Simulation summary

[r2SCAN meta-GGA] Pr3Tm2Ru2 (C2/c): volume = 27.3 Å³/atom
[r2SCAN meta-GGA] CaSO3 (P63): volume = 13.5 Å³/atom
[r2SCAN+rVV10] β-HgS: volume = 25.6 Å³/atom; vs measured: volume = 25.05 Å³/atom (diffraction)
[r2SCAN+D4] PoTe2 (P-3m1): volume = 35.8 Å³/atom
[r2SCAN+rVV10] Sb2P2TeO8(PO4)2(P2O7) (R-3): volume = 12.4 Å³/atom
[r2SCAN meta-GGA] La2UO6 (Cc): volume = 15.7 Å³/atom
[r2SCAN meta-GGA] KHf2ZrC2O2 (R-3m): volume = 13.5 Å³/atom
[r2SCAN meta-GGA] ordered Li2MgGe0.5Si1.5Te2S4 (P1): volume = 24.3 Å³/atom
[r2SCAN meta-GGA] ordered TaGa2.5Al0.5 (P2_1): volume = 15.6 Å³/atom
[DFT (PBEsol)] ThPdSiO (P4/nmm): volume = 16.7 Å³/atom
[r2SCAN meta-GGA] Ti3Al2Si4 (Amm2): volume = 14.7 Å³/atom
[r2SCAN+rVV10] Cs2MgTe2 (Pnnm): volume = 47.1 Å³/atom
[r2SCAN meta-GGA] Sc5Sb3O12 (I-43m): volume = 13.3 Å³/atom
[r2SCAN+rVV10] Tl2Nb2O7 (Fd-3m): volume = 13.5 Å³/atom
[HSEsol] Ba24In15SbP32 (P1): volume = 29.4 Å³/atom
[r2SCAN meta-GGA] CuF3 (R-3c): volume = 11.1 Å³/atom
[r2SCAN+rVV10] Be3BPON4 (P2_1): volume = 7.2 Å³/atom
[r2SCAN+U] Li3Ni2SbO6 (Fddd): volume = 9.3 Å³/atom; vs measured: Li3Ni2SbO6 (C2/m): volume = 9.40 Å³/atom (298 K, diffraction)
[r2SCAN meta-GGA] BeGa4P4Se (Pmn2_1): volume = 19.7 Å³/atom
[r2SCAN meta-GGA] Bi2Si2O7 (C2/m): volume = 13.9 Å³/atom
[r2SCAN meta-GGA] Na6Hf6Ta15N28 (P-3): volume = 11.7 Å³/atom
[r2SCAN meta-GGA] NiSiP (P21/c), no spin: volume = 13.4 Å³/atom
[r2SCAN meta-GGA] Nb2CS2 (Cmmm): volume = 17.9 Å³/atom; vs measured: Nb2CS2 (P-3m1): volume = 15.82 Å³/atom (diffraction)
[HSE06+D3] Rb2LiAlAs2 (Pmmn): volume = 27.3 Å³/atom
[r2SCAN meta-GGA] Mg12TeS11 (Cmmm): volume = 18.3 Å³/atom
[r2SCAN+rVV10] Na2Hg3In (P-6m2): volume = 23.6 Å³/atom
[r2SCAN meta-GGA] Ni3S2 (R32): volume = 13.1 Å³/atom; vs measured: volume = 13.50 Å³/atom (diffraction)
[r2SCAN+rVV10] BaTa26W20As4 (P4/mmm): volume = 17.6 Å³/atom
[r2SCAN meta-GGA] SrHf2O5 (Amm2): volume = 13.7 Å³/atom
[r2SCAN meta-GGA] Ni5AlSe (P4/mmm): volume = 12.2 Å³/atom
[r2SCAN meta-GGA] HfTiF6 (Fm-3m): volume = 17.3 Å³/atom
[r2SCAN+rVV10] Ba3Ag4 (R-3): volume = 31.5 Å³/atom